First-principles data

1. orthorhombic Pb$_{2}$HfSnO$_{6}$ (space group Pmm2): PBEsol cell parameter a 4.097 angstrom, b lattice parameter 8.146 angstrom, c lattice constant 4.155 angstrom, density ρ 9.671 g/cc, average nearest-neighbour interatomic distance 2.131 angstrom
2. Hf3TiAl2C2 (space group P-3m1), +1.5% biaxial strain in the (0001) plane: r²SCAN cell parameter a 3.264 angstrom, c lattice constant 28.16 angstrom, density ρ 8.455 g/cc, average nearest-neighbour interatomic distance 2.414 angstrom, shortest Ti–X distance (X in the first shell) 2.178 angstrom, longest center-to-vertex distance in the Ti coordination polyhedron 2.178 angstrom
3. monoclinic Hf$_{2}$ZrSiO$_{8}$ (space group Cm): PBE cell parameter a 15.77 angstrom, b lattice parameter 3.213 angstrom, c lattice constant 6.173 angstrom, density ρ 6.417 g/cc, average nearest-neighbour interatomic distance 1.895 angstrom, ∠(a, c) of the conventional cell 91.40 deg
4. rhombohedral CdMnSe$_{2}$ (space group R$\bar{3}$m), +2.4% equibiaxial strain in (0001): PBEsol cell parameter a 3.955 angstrom, c lattice constant 18.73 angstrom, density ρ 6.388 g/cc, average nearest-neighbour interatomic distance 2.734 angstrom, shortest Cd–X distance (X in the first shell) 2.834 angstrom, longest center-to-vertex distance in the Cd coordination polyhedron 2.834 angstrom
5. corundum-type Mg$_{4}$Ta$_{2}$O$_{9}$, +1.5% equibiaxial strain in (11$\bar{2}$0): r²SCAN cell parameter a 5.196 angstrom, c lattice constant 14.24 angstrom, density ρ 6.095 g/cc, average nearest-neighbour interatomic distance 1.968 angstrom, shortest Ta–X distance (X in the first shell) 1.904 angstrom, longest center-to-vertex distance in the Ta coordination polyhedron 2.139 angstrom; vs experiment: unstrained Mg4Ta2O9 (P-3c1): a = 5.163, c = 14.035 Å (single crystal, single-crystal X-ray diffraction)
6. α-GeTe: PBE cell parameter a 4.226 angstrom, density ρ 5.903 g/cc, average nearest-neighbour interatomic distance 2.851 angstrom, shortest Te–X distance (X in the first shell) 2.851 angstrom, longest center-to-vertex distance in the Te coordination polyhedron 2.851 angstrom; vs experiment: a = 4.163 Å (powder X-ray diffraction), density = 6.14 g/cm³
7. tetragonal Pb$_{4}$SSe$_{3}$ (space group P4/mmm): r²SCAN cell parameter a 4.332 angstrom, c lattice constant 12.28 angstrom, density ρ 7.911 g/cc, average nearest-neighbour interatomic distance 3.038 angstrom
8. orthorhombic GaVS$_{4}$ (space group Cmcm): PBEsol cell parameter a 6.830 angstrom, b lattice parameter 10.01 angstrom, c lattice constant 7.095 angstrom, density ρ 3.407 g/cc, average nearest-neighbour interatomic distance 2.180 angstrom, shortest V–X distance (X in the first shell) 2.074 angstrom
9. orthorhombic Nd$_{2}$CdCo$_{4}$Ge$_{4}$ (space group Cmcm): PBE cell parameter a 10.27 angstrom, b lattice parameter 6.899 angstrom, c lattice constant 10.91 angstrom
10. ScGaN2 (space group P4/mmm), +0.8% uniaxial strain along [110]: PBE cell parameter a 3.125 angstrom, c lattice constant 4.433 angstrom, density ρ 5.473 g/cc, average nearest-neighbour interatomic distance 2.199 angstrom, shortest Sc–X distance (X in the first shell) 2.199 angstrom, longest center-to-vertex distance in the Sc coordination polyhedron 2.221 angstrom
11. orthorhombic MoO$_{3}$ (space group Cmcm): rev-vdW-DF2 cell parameter a 3.768 angstrom, b lattice parameter 14.42 angstrom, c lattice constant 3.747 angstrom, density ρ 4.697 g/cc, average nearest-neighbour interatomic distance 1.802 angstrom, shortest Mo–X distance (X in the first shell) 1.679 angstrom; vs experiment: MoO3 (Pnma): density = 4.7 g/cm³ (298 K)
12. rhombohedral Ti$_{3}$VC$_{2}$N$_{2}$ (space group R$\bar{3}$m), uniaxial [0001] strain of +1.6%: PBE cell parameter a 2.992 angstrom, c lattice constant 29.89 angstrom, density ρ 5.300 g/cc, average nearest-neighbour interatomic distance 2.118 angstrom, shortest C–X distance (X in the first shell) 2.105 angstrom, longest center-to-vertex distance in the C coordination polyhedron 2.125 angstrom
13. orthorhombic Sr$_{2}$Ti$_{2}$O$_{3}$Se$_{3}$ (space group Cmmm), at p = 6 GPa: PBE cell parameter a 7.503 angstrom, b lattice parameter 9.279 angstrom, c lattice constant 5.070 angstrom, density ρ 5.230 g/cc, average nearest-neighbour interatomic distance 2.327 angstrom, shortest O–X distance (X in the first shell) 1.916 angstrom
14. Si3C (space group R3m): PBEsol cell parameter a 3.298 angstrom, c lattice constant 18.07 angstrom, density ρ 2.816 g/cc, average nearest-neighbour interatomic distance 2.015 angstrom, shortest Si–X distance (X in the first shell) 1.909 angstrom, longest center-to-vertex distance in the Si coordination polyhedron 2.346 angstrom
15. monoclinic SrLuAl$_{4}$Ge$_{4}$ (space group P2/m), +0.8% equibiaxial strain in (001): PBE cell parameter a 6.976 angstrom, b lattice parameter 4.298 angstrom, c lattice constant 7.406 angstrom, density ρ 4.943 g/cc, average nearest-neighbour interatomic distance 2.656 angstrom, shortest Al–X distance (X in the first shell) 2.542 angstrom
16. AlB2-type YB$_{2}$: PBEsol cell parameter a 3.275 angstrom, c lattice constant 3.819 angstrom, density ρ 5.174 g/cc, average nearest-neighbour interatomic distance 2.156 angstrom; vs experiment: a = 3.3 Å (AlB2 type), density = 5.05 g/cm³ (AlB2 type, calculated from the unit cell)
17. trigonal MgCdZn$_{2}$O$_{4}$ (space group P3m1): PBEsol cell parameter a 3.312 angstrom, c lattice constant 21.68 angstrom, density ρ 5.344 g/cc, average nearest-neighbour interatomic distance 1.991 angstrom, shortest Mg–X distance (X in the first shell) 1.959 angstrom, longest center-to-vertex distance in the Mg coordination polyhedron 1.995 angstrom
18. CrGa4 (space group Immm): PBEsol (remark: not the ground state; doubtful) cell parameter a 4.208 angstrom
19. cubic Cs$_{3}$ErBr$_{6}$ (space group Fm$\bar{3}$m): PBEsol cell parameter a 12.14 angstrom, density ρ 3.884 g/cc, average nearest-neighbour interatomic distance 3.113 angstrom
20. normal spinel Mg2TiO4 (space group Fd-3m), at 10 GPa: PBEsol cell parameter a 8.226 angstrom, density ρ 3.830 g/cc, average nearest-neighbour interatomic distance 1.879 angstrom, shortest O–X distance (X in the first shell) 1.816 angstrom, longest center-to-vertex distance in the O coordination polyhedron 1.816 angstrom, relative change in volume ΔV/V$_{0}$ -5.405 %; vs experiment: Mg2TiO4 (Fd-3m) at ambient pressure: density = 3.52 g/cm³ (293 K); Mg2TiO4 (spinel, Fd-3m) at ambient pressure: a = 8.44 Å (inverse spinel)
21. orthorhombic HfTa$_{2}$TiSi$_{4}$ (space group Pmmm), at p = 10 GPa: PBEsol cell parameter a 3.551 angstrom, b lattice parameter 4.427 angstrom, c lattice constant 7.456 angstrom, density ρ 9.926 g/cc, average nearest-neighbour interatomic distance 2.555 angstrom, shortest Ta–X distance (X in the first shell) 2.557 angstrom
22. monoclinic La$_{2}$OSe$_{2}$ (space group P2$_{1}$/c): PBEsol cell parameter a 8.881 angstrom, b lattice parameter 7.395 angstrom, c lattice constant 7.362 angstrom, density ρ 6.294 g/cc, average nearest-neighbour interatomic distance 2.629 angstrom, ∠(a, c) of the conventional cell 99.59 deg
23. Heusler Ru$_{2}$FeSn: PBE (remark: doubtful) cell parameter a 6.226 angstrom, average nearest-neighbour interatomic distance 2.696 angstrom; vs experiment: a = 6.186 Å (15 K, neutron powder diffraction)
24. rhombohedral LaBi$_{2}$FeO$_{6}$ (space group R3), at p = 15 GPa: r²SCAN cell parameter a 5.840 angstrom, c lattice constant 13.33 angstrom, density ρ 8.966 g/cc, average nearest-neighbour interatomic distance 2.085 angstrom, shortest Fe–X distance (X in the first shell) 1.963 angstrom, longest center-to-vertex distance in the Fe coordination polyhedron 2.076 angstrom